First-principles data

PBE run on La2Sn (space group P63/mmc), (10-10) surface, 14.7 Å film finished: near-Fermi-level density of states (DOS, window half-width ≈ 0.2 eV) = 1.448 states/eV per atom
PBEsol run on In3NPAs (space group P3m1), substitutional Se impurity at the P site (Se_P), 1 out of 4 finished: near-Fermi-level density of states (DOS, window half-width ≈ 0.4 eV) = 0.120 states/eV per atom
PET-OMat-S (machine-learned potential) run on CoPd2Ni (space group Pmmm) finished: atomic volume = 13.2 Å³/atom
PBE run on AuAg3 (space group P-6m2), neutral Au vacancy defect (v_Au), 36 atoms/cell finished: near-Fermi-level density of states (DOS, window half-width ≈ 0.4 eV) = 0.298 states/eV per atom
LDA run on BiSbS3 (space group R3m) finished: computed min. direct gap = 0.274 eV
CHGNet 0.3.0 (machine-learned potential) run on MnP (space group Pnma) finished: atomic volume = 11.9 Å³/atom [lab value: volume = 12.34 Å³/atom (diffraction)]
PET-OMat-S (machine-learned potential) run on BiSb5S4Te5 (space group P1), neutral Sb vacancy defect (v_Sb) (site 3 of 5), 30-atom cell, μ_i = μ_i(pure element) (remark: doubtful: it includes the strain energy of another functional's geometry) finished: formation energy = 1.57 eV
PW91 run on wilkmanite (Ni3Se4) (space group C2/m), (001) surface, 10.5 Å film finished: surface energy σ = 0.98 J m-2
LDA run on Ca2CuO2Cl2 (100) (space group I4/mmm), 9.5 Å thick finished: mean distance to the closest neighbouring atom = 2.250 Å, film thickness t from the outermost nuclear positions = 7.735 Å, minimum distance between any two atoms = 1.882 Å
LAK run on WSiC2 (space group R3m) finished: near-Fermi-level density of states (DOS, window half-width ≈ 0.4 eV) = 0.361 states/eV per atom
r2SCAN+D3(BJ)-ATM run on ordered Hf0.25Ti0.75Si0.75Ge0.25 (space group Pm), substitutional Ta impurity at the Ti site (Ta_Ti) (site 3 of 3), 1 out of 12 finished: near-Fermi-level density of states (DOS, window half-width ≈ 0.4 eV) = 0.353 states/eV per atom
PBEsol run on AgCuGa2Se4 (space group I-4), neutral O in an interstitial position (O_i), 32 atoms/cell finished: computed maximum gap around the Fermi energy = 0.263 eV, computed energy gap between occupied and unoccupied states = 0.263 eV
MACE-MPA-0 (machine-learned potential) run on VMnB2 (space group Amm2) finished: Hill-averaged shear modulus G_H = 173.0 GPa, Hill Young's modulus E_H = 415.5 GPa, Hill-averaged Poisson ratio = 0.201, longitudinal wave velocity of the polycrystalline aggregate = 8.654 km s⁻¹, polycrystalline transverse sound velocity = 5.294 km s⁻¹, elastic Debye temperature θ_D = 850.2 K
PBE run on TiAlO3 (space group R-3) finished: unit-cell edge length a = 4.934 Å, cell length c = 13.88 Å
PBE+D3(BJ) run on NbMo2ReS8 (space group Pm) finished: average spacing between neighboring layers = 5.996 Å
Stillinger-Weber (force field) run on ordered Hg0.75Zn0.25Se0.25S0.25Te0.5 (space group Cm) finished: polycrystalline transverse sound velocity = 1.548 km s⁻¹, elastic Debye temperature θ_D = 169.9 K
PBEsol run on TiGaSb (100) (space group Fdd2), 5.3 Å thick finished: near-Fermi-level density of states (DOS, window half-width ≈ 0.2 eV) = 0.788 states/eV per atom
PBEsol run on InPb4Te5 (100) (space group I4/mmm), 9.0 Å thick finished: surface energy σ = 0.31 J m-2
LAK run on zircon-type GdVO4 (110), 5.1 Å thick (remark: doubtful: it includes the strain energy of another functional's geometry) finished: surface energy σ = 0.93 J m-2
PBEsol run on Co6Cu (11-20) (space group R-3m), 4.9 Å thick finished: mean distance to the closest neighbouring atom = 2.359 Å, film thickness t from the outermost nuclear positions = 3.654 Å, minimum distance between any two atoms = 2.332 Å
PBE run on K2NaCl3 (space group P-3m1) finished: unit-cell edge length a = 4.329 Å, cell length c = 10.71 Å, mass per unit volume = 1.983 g/cm^3, mean distance to the closest neighbouring atom = 3.040 Å, minimum distance between any two atoms = 2.938 Å
PBE0 run on HfTiO4 (space group P2/c) finished: computed energy band gap = 5.15 eV [lab value: HfTiO4 (orthorhombic, Pbcn): optical gap = 3.42 eV (nanostructure, nanocrystalline sputtered film, allowed indirect transition, optical transmission)]
EAM (force field) run on Al (001) (space group Fm-3m), 22.1 Å thick finished: surface energy σ = 1.00 J m-2 [lab value: Al (Fm-3m): mean surface energy = 0.98 J/m²]
PBEsol run on NbAs (space group I41md), (100) surface, 6.9 Å film finished: vacuum work function = 4.63 eV